Computed values

ordered AgGe0.5Si0.5S2 [No. 42] was studied in HSE06, where its theoretical minimum direct energy gap equals 2.068 eV.

CrSi2 [No. 70] ((001) biaxial strain, ε = +2%) was studied in PBEsol (remark: doubtful: the gap is so narrow that the bands may be crossed or inverted), where its theoretical minimum direct energy gap equals 0.550 eV. Experimentally, unstrained CrSi2 (P6222) has a smallest direct gap of 0.67 eV (optical absorption).

NaSbTe2 [P4mm] was studied in HSE06, where its theoretical minimum direct energy gap equals 0.337 eV and its hole effective mass (harmonic mean over directions) equals 0.069 m_e. Measurements on NaSbTe2 (alloy, Fm-3m) find a band gap of 0.47 eV.

Within TASK, Sc2O2S [No. 164] ((0001) biaxial strain, ε = -1.5%) is found to have a theoretical minimum direct energy gap of 3.753 eV.